With MACE-MPA-0 (machine-learned potential), we obtain for Ba2TiTaO6 [P4/mmm] (remark: without LO-TO splitting) a highest Γ-point phonon frequency of 485 cm⁻¹.

With DFT-PBE, we obtain for MgCoO2 [Pmmm] a ΔH$_{f}$ of -1.68 eV atom⁻¹.

With DFT (LDA), we obtain for zinc blende indium nitride a volume of 15.0 Å^3/atom. Experimentally, InN (P63mc) has a volume of 15.39 Å³/atom (diffraction).

Calculations on magnesium oxide [Fm$\bar{3}$m] (biaxially strained by -2.4% in the (001) plane) with DFT-PBE (remark: without LO-TO splitting) yield a highest Γ-point phonon frequency of 448 cm⁻¹. Experimentally, unstrained MgO (rocksalt, Fm-3m) has a highest zone-centre phonon of 401 cm⁻¹ (powder, IR absorption).

With r²SCAN+rVV10, we obtain for half-Heusler MgLiP [F$\bar{4}$3m] a m$_{e}$* of 0.31 mₑ.

Calculations on scandium aluminate [C2/m] (biaxially strained by +3% in the (001) plane) with DFT-PBEsol yield a lattice constant a of 12.97 angstrom, a unit cell dimension b of 3.210 angstrom, a cell parameter along the c axis of 5.756 angstrom, a ρ of 3.403 g/cm3, an average nearest-neighbour interatomic distance of 1.842 angstrom and a shortest Sc–X distance (X in the first shell) of 2.044 angstrom. As measured, unstrained ScAlO3 (perovskite, Pnma) has a density of 4.28 g/cm³.

With DFT-PBE, we obtain for Cd4Sb2O [I4/mmm] a volume of 23.6 Å^3/atom.

Calculations on WCoSr$_{2}$S$_{6}$ [Fm$\bar{3}$m] with DFT-PBE (remark: doubtful) yield an average DOS within approximately ±0.2 eV of the Fermi level of 0.464 states/eV per atom and a DOS spin polarization near E$_{F}$ of -8.18 %.

Calculations on NiAs-type barium oxide (ε = -2.4% along [1$\bar{1}$00], all other strain components zero) with DFT-PBEsol yield a ΔE vs. the undeformed cell of 4.633 meV per atom and a uniaxial tensile stress (negative in compression) of -2.894 GPa.

With LAK, we obtain for SrPbHf2O6 [Pmm2] (on the lattice of BaPbHf2O6) (remark: doubtful) a m$_{e}$* of 0.98 mₑ.

With DFT-PBE, we obtain for In2GaSeS3 [P3m1] (at 6 GPa) an average DOS within approximately ±0.2 eV of the Fermi level of 0.456 states/eV per atom.

Calculations on MoReS4 [P-3m1] with DFT-PBEsol yield an average DOS within approximately ±0.4 eV of the Fermi level of 0.449 states/eV per atom.

Calculations on NiCoGeSi [P4mm] with DFT (LDA) (remark: doubtful) yield an average DOS within approximately ±0.2 eV of the Fermi level of 0.492 states/eV per atom.

With revTPSS, we obtain for ZnHgCdSe$_{3}$ [Imm2] a m$_{e}$* of 0.04 mₑ.

With optB88-vdW, we obtain for TaAs [I41md] an elastic modulus C$_{44}$ of 82.36 GPa, a Poisson's ratio (Hill) of 0.278, a v$_{L}$ (polycrystal) of 4.916 km/s, a speed of sound (shear waves, polycrystal) of 2.727 km/s and a θ$_{D}$ from elastic constants of 346.3 K.

Calculations on ordered Sn$_{0.25}$Ge$_{0.375}$Si$_{0.375}$ [Cm] with GFN1-xTB (tight binding) yield a lowest zone-center optical phonon frequency (negative if imaginary) of 37.22 cm⁻¹.

With DFT (LDA), we obtain for spinel zinc gallate (remark: doubtful: it includes the strain energy of another functional's geometry) a ΔH$_{f}$ of -2.15 eV atom⁻¹.

Calculations on SRO [I4/mcm] with WC yield an average DOS within approximately ±0.2 eV of the Fermi level of 0.486 states/eV per atom, a DOS spin polarization near E$_{F}$ of -23.54 % and a largest local spin magnetic moment μ$_{spin}$ of 1.152 μB. In experiments on SrRuO3 (Pnma), the ordered moment is 1.4 μB (for Ru, at a low temperature, by neutron diffraction, on a powder).

With EAM (force field), we obtain for PtCo$_{3}$Fe$_{2}$ [Cmmm] an incompressibility of 226 GPa.

With SevenNet-l3i5 (machine-learned potential), we obtain for InMn$_{2}$Sb [P$\bar{6}$m2] a lowest zone-center optical phonon frequency (negative if imaginary) of 47.63 cm⁻¹.

Calculations on FeCoNi2 [Pmmm] (-2% biaxial strain in the (001) plane) with DFT-PBEsol yield a volume of 10.3 Å^3/atom.

With HSE06@PBE, we obtain for HgZnPbTe$_{3}$ [Imm2] a calculated electronic band gap of 0.91 eV.

Calculations on ScAl5N6 [R3] with DFT-PBEsol yield an elastic modulus C$_{33}$ of 247.1 GPa, an elastic modulus C$_{44}$ of 106.0 GPa, a Poisson's ratio (Hill) of 0.282, a v$_{L}$ (polycrystal) of 9.703 km/s, a speed of sound (shear waves, polycrystal) of 5.344 km/s and a θ$_{D}$ from elastic constants of 797.7 K.

With DFT-PBE, we obtain for tantalum dioxyfluoride [P4/mmm] a lattice constant a of 3.887 angstrom, a cell parameter along the c axis of 4.109 angstrom, a ρ of 6.203 g/cm3, an average nearest-neighbour interatomic distance of 1.971 angstrom, a shortest F–X distance (X in the first shell) of 2.054 angstrom and a longest F–neighbour distance in the first coordination sphere of 2.054 angstrom.